How well do first-principles methods describe LaFeAsO (P4/nmm)?

Bulk modulus. Calculations give 82 GPa with DFT-r2SCAN. Measurements give 100 GPa (powder).

Volume. Calculations give 18.3 Å³/atom with DFT-r2SCAN. Measurements give 17.79 Å³/atom (diffraction).

Highest zone-center phonon (calculated without LO-TO splitting). Calculations give 436 cm⁻¹ with DFT-r2SCAN. Measurements give 438 cm⁻¹ (powder, far-infrared reflectivity).

Debye temperature. Calculations give 335 K with DFT-r2SCAN. In the lab it is 320 K (in the orthorhombic, antiferromagnetic phase, from the low-temperature heat capacity, on single crystals).